Computed values

Q: What does DFT-r2SCAN give for O substituting for N (next to 4 Ga) in Ga$_3$AlN$_2$P$_2$ (Cm) (substituted fraction x = 1/8)?
A: The lattice parameter a is 11.62 Å, the b lattice parameter is 3.561 Å, the lattice parameter c is 6.078 Å, the mean distance between the dopant and its 4 nearest neighbours is 2.115 Å and the relative change in volume per atom is 0.917 %.

Task: estimate the DFT-PBEsol result for PbSn$_4$SeTe$_4$ (I4/mmm).
Answer: lattice parameter a 4.419 Å and lattice parameter c 31.28 Å

Q: What does DFT-PBE give for a Hg atom occupying an In lattice site (Hg_In) in Al2 Ga1 In1 P4 (Pm) (sublattice concentration 1/4)?
A: The lattice parameter a is 6.898 Å, the b lattice parameter is 3.943 Å, the lattice parameter c is 6.912 Å, the mean distance between the dopant and its 4 nearest neighbours is 2.526 Å and the relative change in volume per atom is -0.245 %.

As measured, MoN (P63mc) has a = 5.725, c = 5.608 Å (hexagonal, superstructure cell with doubled axes).
Task: estimate the DFT-PBEsol result for δ-MoN (P63mc).
Answer: lattice parameter a 5.674 Å and lattice parameter c 5.623 Å

Q: What does DFT-PBEsol give for ordered Hf$_{0.5}$Ti$_{0.5}$Si (Pmc2$_1$)?
A: The lattice parameter a is 3.691 Å, the b lattice parameter is 5.098 Å, the lattice parameter c is 6.672 Å, the ρ is 7.473 g/cc, the mean NN distance is 2.517 Å and the shortest interatomic distance d$_{min}$ is 2.415 Å.

Q: What does DFT-PBE give for ordered Ta$_{0.75}$Nb$_{0.25}$C (R-3m)?
A: The lattice parameter a is 3.167 Å and the lattice parameter c is 31.05 Å.

Q: What does DFT-PBE give for Zr$_8$CN$_7$ (P-1)?
A: The lattice parameter a is 3.263 Å, the b lattice parameter is 5.648 Å and the lattice parameter c is 10.80 Å.

Q: What does PBE+D3(BJ) give for HfZrO$_3$Te (Pmm2)?
A: The lattice parameter a is 3.254 Å, the b lattice parameter is 3.990 Å, the lattice parameter c is 8.146 Å, the ρ is 6.992 g/cc, the mean NN distance is 2.174 Å and the average layer spacing d$_{avg}$ is 8.146 Å.

Task: estimate the DFT-PBEsol result for TaNbCN (Pm).
Answer: lattice parameter a 4.414 Å, b lattice parameter 4.420 Å and lattice parameter c 6.961 Å

Task: estimate the DFT-r2SCAN result for a substitutional Nb atom in α-zirconium (substituted fraction x = 1/36).
Answer: lattice parameter a 3.237 Å, lattice parameter c 5.143 Å, mean distance between the dopant and its 12 nearest neighbours 3.173 Å and relative change in volume per atom -0.729 %

Task: estimate the DFT-PBE result for Mo substituting for Mn in MnGa$_4$ (R-3m) (substituted fraction x = 1/6).
Answer: lattice parameter a 7.998 Å, lattice parameter c 4.895 Å, mean distance between the dopant and its 8 nearest neighbours 2.516 Å and relative change in volume per atom 2.383 %

Task: estimate the DFT-PBE result for MgSnSSe (Cm).
Answer: lattice parameter a 6.935 Å, b lattice parameter 4.003 Å, lattice parameter c 7.059 Å, ρ 4.556 g/cc, mean NN distance 2.771 Å and mean separation ⟨d⟩ between tin and its 6 closest neighbors 2.976 Å

Task: estimate the DFT-PBEsol result for GeSc$_2$Se$_2$Te$_2$ (Imm2).
Answer: lattice parameter a 5.602 Å, b lattice parameter 5.690 Å, lattice parameter c 11.14 Å, ρ 5.385 g/cc, mean NN distance 2.693 Å and shortest interatomic distance d$_{min}$ 2.604 Å

Q: What does DFT (LDA) give for ordered Ta$_{0.5}$Nb$_{0.5}$C (P-6m2)?
A: The lattice parameter a is 3.006 Å and the lattice parameter c is 5.687 Å.

Q: What does PBE+D3(BJ) give for TiSnS$_4$ (P2/m)?
A: The lattice parameter a is 5.569 Å, the b lattice parameter is 3.522 Å and the lattice parameter c is 6.239 Å.

Q: What does DFT-PBEsol give for In$_2$GaP$_2$Sb (P3m1)?
A: The lattice parameter a is 4.196 Å and the lattice parameter c is 10.40 Å.

Task: estimate the DFT-PBEsol result for YSc$_4$N$_5$ (C2/m).
Answer: lattice parameter a 10.67 Å, b lattice parameter 3.216 Å, lattice parameter c 7.892 Å, ρ 4.773 g/cc, mean NN distance 2.216 Å and angle β between the conventional lattice vectors a and c 119.5 degrees

Task: estimate the DFT-PBEsol result for Ti$_2$CN (Pmmn).
Answer: lattice parameter a 3.007 Å, b lattice parameter 4.249 Å, lattice parameter c 6.028 Å, ρ 5.250 g/cc, mean NN distance 2.115 Å and shortest interatomic distance d$_{min}$ 2.106 Å

Task: estimate the DFT-PBEsol result for CoNiSi4 (Pmmn).
Answer: lattice parameter a 3.763 Å, b lattice parameter 5.339 Å and lattice parameter c 7.556 Å

Task: estimate the DFT-PBEsol result for a thin (001)-oriented layer of titanium monosilicide (slab thickness of about 10 Å).
Answer: lattice parameter a 3.621 Å, b lattice parameter 6.456 Å, mean NN distance 2.448 Å and vertical distance between the top and bottom atoms 9.114 Å

Experiment gives Si (Cmcm) a = 3.818, b = 10.692, c = 12.637 Å (powder X-ray diffraction, on the paper's own axes).
Q: What does DFT-PBE give for open-framework Si (Si24) (Cmcm)?
A: The lattice parameter a is 3.854 Å, the b lattice parameter is 10.75 Å and the lattice parameter c is 12.75 Å.

Q: What does DFT-PBEsol give for Ta3Nb3C2N4 (Cm)?
A: The lattice parameter a is 12.09 Å, the b lattice parameter is 2.997 Å, the lattice parameter c is 7.517 Å and the angle β between the conventional lattice vectors a and c is 111.1 degrees.

Task: estimate the DFT-PBEsol result for Mg substituting for Al in GaAlInP$_3$ (P3m1) (substituted fraction x = 1/4).
Answer: lattice parameter a 3.960 Å, lattice parameter c 9.787 Å, mean distance between the dopant and its 4 nearest neighbours 2.488 Å and relative change in volume per atom 1.043 %

Q: What does DFT-PBEsol give for Br substituting for Te (3-fold site) in AuAgTe$_4$ (P2/c) (substituted fraction x = 1/16)?
A: The lattice parameter a is 8.821 Å, the b lattice parameter is 4.310 Å, the lattice parameter c is 10.17 Å, the mean distance between the dopant and its 3 nearest neighbours is 2.857 Å and the relative change in volume per atom is -0.039 %.